Crystal  Space group  System  Theory  Computed E$_{g}$ [eV]  expt.
BiSbSeTe2  -  sheet  DFT-LDA  0.70  -
chalcopyrite lithium indium telluride  -  -  DFT-LDA  1.37  band gap 1.46 eV (chalcopyrite)
SnGeSi  C2/m  (001) surface, 5.3 Å film, hydrogen-capped  hybrid DFT (HSE06)  2.05  -
ordered Sn$_{0.5}$Ge$_{0.5}$Bi$_{2}$Te$_{4}$  #12  -  vdW-DF-cx  0.52  -
ordered In$_{0.25}$Ga$_{0.25}$Al$_{0.5}$N(11$\bar{2}$0) surface  #156  d$_{slab}$ = 6.5 Å  HSE06@PBE  2.40  -
HfMnGe(10$\bar{1}$0) surface  #189  d$_{slab}$ = 5.7 Å  DFT (r2SCAN)  0.00  -
K$_{4}$ZnP$_{2}$(11$\bar{2}$0) surface  #166  d$_{slab}$ = 8.4 Å  HSE06@PBE  0.93  -
ordered Ta$_{0.5}$Nb$_{0.5}$(0 1 0) surface  #67  d$_{slab}$ = 9.4 Å  AM05  0.00  -
WPtTe$_{4}$  #11  -  PBE+D3(BJ)  0.00  -
Mg$_{3}$Si$_{2}$GeN$_{3}$P$_{3}$  #157  -  HSE06@PBE  2.48  -
Al$_{4}$GeO$_{8}$  #12  -  GLLB-SC  6.83  -
ordered Sc$_{0.5}$In$_{0.5}$N(1 1 0) surface  #123  d$_{slab}$ = 9.1 Å  DFT (r2SCAN)  0.42  -
Hf3GeO8  C2/m  -  DFT (PBE)  2.48  -
4H-SnS2  P63mc  sheet, 1 layer  RPBE+D3  1.67  bulk SnS2 (4-layer polytype, P63mc): band gap 2.22 eV (optical absorption)
ordered MgS$_{0.25}$Se$_{0.75}$  #160  -  DFT-LDA  2.57  -
arsenolamprite (arsenic)  -  free-standing 2D crystal, 2-layer slab  DFT-LDA  0.36  bulk As (Cmce): band gap 0.29 eV (quoted from a scanning tunnelling study)